Calculated properties

With PET-OMat-S (machine-learned potential), we obtain for gamma''-Ni₃Nb (+2% [001] uniaxial strain) (remark: without LO-TO splitting) a highest phonon wavenumber at q = 0 (without LO–TO splitting) of 234 cm⁻¹.
With CAM-B3LYP, we obtain for sodium bisulfide (space group P2₁/m) a softest optical mode frequency at q = 0 (negative if unstable) of 84.77 cm⁻¹.
With DFT (r2SCAN), we obtain for Ta₂ZnN₄ (space group Fd3̄m) a volume per atom of 12 A^3/atom.
Calculations on NiCuRu₂ (space group Pmm2) (using the Ru₂PtNi cell parameters) with DFT (PBEsol) yield a total EPC strength λ of 0.356 and an average distance an electron travels between collisions at 300 K of 4.996 nm.
Calculations on SnGe₂SiSe₈ (space group P4̄) with LMBJ yield a CBM effective mass of 0.85 m₀.
With DFT (PBEsol), we obtain for Mo₂HfSi₂C₅ (space group P3m1) a ΔH_f of 0.2 eV/atom.
Calculations on Ga₃InP₃Sb (space group Pm) (under +2.25% shear between [010] and [100]) with hybrid DFT (HSE06) yield a theoretical bandgap of 0.5 eV.
Calculations on ZnBeSe₂ (space group I4̄2d) with DFT (r2SCAN) (remark: without LO-TO splitting) yield a highest phonon wavenumber at q = 0 (without LO–TO splitting) of 512 cm⁻¹.
With B3PW91, we obtain for Al₃PAsSb (space group P3m1) ((112̄0) biaxial strain, ε = +1.6%) a theoretical direct band gap of 1.548 eV.
Calculations on alpha-aluminium arsenate ((0001) biaxial strain, ε = +1.5%) with hybrid DFT (HSE06) yield a volume per atom of 15 A^3/atom. Measurements on unstrained AlAsO4 (P3121) find a volume of 13.61 Å³/atom (173 K, diffraction).
Calculations on lithium niobite (space group P6₃/mmc) ((112̄0) biaxial strain, ε = +1.6%) with r2SCANh yield a theoretical bandgap of 2.2 eV.
Calculations on ZnMg₃Se₄ (space group Amm2) with DFT (r2SCAN) yield a ΔH_f of -1.3 eV/atom.